PbSnBr<sub>4</sub> [#31] by hybrid DFT (HSE06) -> calculated minimum direct energy gap 3.64 eV
Ba<sub>2</sub>BiScO<sub>6</sub> [#225] by r2SCANh -> calculated minimum direct energy gap 3.42 eV, density 7.11 g/cm^3, energy above the lowest-energy combination of other phases -103 meV/atom
Sr<sub>2</sub>Pt<sub>3</sub>O<sub>8</sub> [#166] by hybrid DFT (HSE06) -> calculated minimum direct energy gap 2.61 eV
Tl2LaClF4 [P4/mmm] by r2SCANh -> calculated minimum direct energy gap 4.06 eV, density 6.56 g/cm^3, energy above the lowest-energy combination of other phases 18 meV/atom
FeCrCl<sub>4</sub> [#2] by r2SCAN+U -> calculated minimum direct energy gap 1.47 eV
Mn<sub>2</sub>O<sub>3</sub>(OH) [#6] by r2SCAN+U -> calculated minimum direct energy gap 1.94 eV
NaMnCrO<sub>4</sub> [#62] by r2SCAN+U -> calculated minimum direct energy gap 0.68 eV
NaBO<sub>2</sub> [#36] by hybrid DFT (HSE06) -> calculated minimum direct energy gap 6.15 eV
SrBeSi<sub>2</sub>N<sub>4</sub> [#190] by hybrid DFT (HSE06) -> calculated minimum direct energy gap 4.21 eV
Cs2CuAuBr6 [P42/mnm] by hybrid DFT (HSE06) -> calculated minimum direct energy gap 0.95 eV
CsRu(PO4)2 [P-3c1] by DFT (r2SCAN) -> calculated minimum direct energy gap 1.03 eV
Li3Co2O5 [P-1] by r2SCAN+U -> calculated minimum direct energy gap 1.20 eV
Lu<sub>4</sub>In<sub>2</sub>O<sub>9</sub> [#12] by hybrid DFT (HSE06) -> calculated minimum direct energy gap 4.28 eV, density 9.35 g/cm^3
Cr<sub>2</sub>AsP<sub>3</sub> [#6] by hybrid DFT (HSE06) -> calculated minimum direct energy gap 0.54 eV
YZn<sub>3</sub>N<sub>3</sub> [#166] by hybrid DFT (HSE06) -> calculated minimum direct energy gap 1.79 eV, density 6.29 g/cm^3, energy above the lowest-energy combination of other phases 11 meV/atom
InSCl [#11] by DFT (r2SCAN) -> calculated minimum direct energy gap 2.52 eV
RbKO [#189] by hybrid DFT (HSE06) -> calculated minimum direct energy gap 3.29 eV
SrBr2·2H2O [C2/m] by hybrid DFT (HSE06) -> calculated minimum direct energy gap 5.75 eV
K<sub>2</sub>Mg<sub>2</sub>(CO<sub>3</sub>)<sub>3</sub> [#155] by r2SCAN+rVV10 -> calculated minimum direct energy gap 5.11 eV
BiSeI [#160] by HSE06+D3 -> calculated minimum direct energy gap 1.98 eV, bandgap calculated with spin–orbit coupling (SOC) 0.85 eV, density 6.97 g/cm^3, energy above the lowest-energy combination of other phases 32 meV/atom; vs expt.: BiSeI (Pnma): smallest direct gap 1.39 eV (film, room-temperature photoluminescence peak), density 7.16 g/cm³ (298 K, X-ray); BiSeI (SbSI type, Pnma): band gap 1.32 eV
half-Heusler TaFeSb [F-43m] by DFT (PBE) -> calculated minimum direct energy gap 1.48 eV
Ag<sub>4</sub>SeS [#38] by DFT (r2SCAN) -> calculated minimum direct energy gap 1.39 eV
BiCuF<sub>6</sub> [#84] by DFT (r2SCAN) -> calculated minimum direct energy gap 0.98 eV
Li<sub>3</sub>CrH<sub>4</sub>O [#8] by DFT (r2SCAN) -> calculated minimum direct energy gap 1.93 eV